First-principles data

When HfBi24Sb7Se48 (space group Cm, #8) is calculated with r2SCAN+rVV10, the elastic shear modulus is 9 GPa and the tensile modulus is 25 GPa.
We ran the study of adsorption in HSE06+D4 (starting from r2SCAN+rVV10's structures) on TaRbI6(11-20) surface (space group R-3, #148) and found that its E_ads of CO (HSE06+D4) is -0.25 eV.
When Al8Ga7AgSb16 (space group P1, #1) is calculated with PBEsol, the calculated bandgap is 0.00 eV.
Experimentally, Ga2AlN3 (alloy, P63mc) has a band gap of 4.09 eV (film, photoluminescence peak). We ran G0W0 with spin-orbit coupling on Ga2AlN3 (space group Imm2) and found that its calculated bandgap is 4.23 eV.
When Al4PtOs3(112) surface (space group Pmmm, #47) is calculated with r2SCAN, the surface energy per unit area is 2.39 J/m^2.
We ran r2SCAN+rVV10 on CdHg2SeS2 (space group Cmc21, #36) and found that its volume is 26.5 Å³/atom.
We ran r2SCAN+rVV10 on a neutral Ge vacancy in Ge5TeSe4 (space group R3m) and found that its vacancy-induced change in total magnetic moment is 0.00 Bohr magnetons.
We ran r2SCAN on 6H-AlCaSi(10-16) surface and found that its surface energy per unit area is 0.80 J/m^2.
We ran r2SCAN+rVV10 on Bi16Al31NbSb16 (space group C2, #5) (remark: the magnetic order is undecided) and found that its maximum on-site magnetic moment is 1.36 Bohr magnetons, its magnetization is 0.01 T and its min(E_non-FM) − EFM is 0.0 meV per magnetic atom.
When hydrogen at an interstitial site in In4GeSe4 (space group Pa-3, #205) is calculated with the study of a defect (r2SCAN, against HSE06's band edges), the E_form (mid-gap Fermi level, growth conditions favoring the defect) is 0.94 eV.
When the neutral sulfur vacancy in HgAg2GeSeS3 (space group Cm, #8) (S-rich regime) is calculated with r2SCAN+rVV10, the ΔEf is 1.45 eV.
When Mn2Se3 (space group C2/m) is calculated with r2SCAN, the maximum on-site magnetic moment is 4.12 Bohr magnetons, the magnetization is 0.86 T, the spin polarization ratio at the Fermi energy (absolute value) is 100 % and the min(E_non-FM) − EFM is 34 meV per magnetic atom.